Calculated properties

crystal, space group, system, theory, remark, result, experiment
CrTi₃C₂N₂, "P6̄m2, hexagonal", -, MACE-MPA-0 (machine-learned potential), -, GH 110.4 GPa; VRH-averaged elastic modulus E 292.2 GPa; elastic stiffness coefficient c11 468.6 GPa; elastic stiffness coefficient c12 184.4 GPa; elastic stiffness coefficient c13 159.1 GPa; elastic stiffness coefficient c33 538.2 GPa, -
TiNb2Ga3, Cmmm, on the lattice of TiV2Ga3, MACE-MPA-0 (machine-learned potential), -, bulk modulus 241 GPa, -
Pb3S2Te, C2/c, -, optPBE-vdW, doubtful, conduction-band effective mass 0.16 m_e, -
HgZnSn2Sb4, Ama2, -, MACE-MPA-0 (machine-learned potential), -, volume 34.1 Å³/atom, -
MgMoMn₂B₄, "Pmmm, orthorhombic", -, RPA@r2SCAN, -, heat of formation -0.31 eV per atom, -
Y₂Ag₅Si₂, "P4/mmm, tetragonal", -, r2SCAN+rVV10, -, volume 19.1 Å³/atom, -
PbTaNO₂, "P4/mmm, tetragonal", -, DFT-PBEsol, -, volume 13.2 Å³/atom, -
Cu3NiTe4, P-43m, -, DFT (LDA), -, density of electronic states g(E) within roughly 0.2 eV on either side of the Fermi level 0.614 states/eV per atom, -
ZnGeO₃, "R3̄c, rhombohedral", -, DFT-r2SCAN, -, volume 9.5 Å³/atom, -
ScMnSi, Pnma, on the lattice of ScMnGe, DFT-r2SCAN, -, net magnetic moment μ 0.00 μB/atom, -
TiTe₂, "P6₃/mmc, hexagonal", -, vdW-DF3-opt1, -, bulk modulus 36 GPa, "TiTe2 (1T, CdI2-type trigonal, P-3m1): bulk modulus 28.6 GPa (powder, high-pressure synchrotron XRD)"
CaTiCl₅, "C2/c, monoclinic", -, DFT-r2SCAN, -, heat of formation -2.21 eV per atom, -
Ba2MgSeO6, Fm-3m, -, MACE-MPA-0 (machine-learned potential), without LO-TO splitting, maximum zone-center phonon frequency (no LO-TO splitting) 613 cm⁻¹, -
MnGe₂, "P4/mmm, tetragonal", "AFM, alternating (001) planes", DFT-PBEsol, -, theoretical band-gap energy 0.00 eV, -
C₁₄H₁₄N₄O₆, "P1̄, triclinic", "+3% [100] uniaxial strain, lateral dimensions fixed", HSE06+D3(BJ), -, theoretical minimum vertical band gap 3.549 eV, -
HgSnS₂, "Amm2, orthorhombic", -, r2SCAN+rVV10, -, heat of formation -0.28 eV per atom, -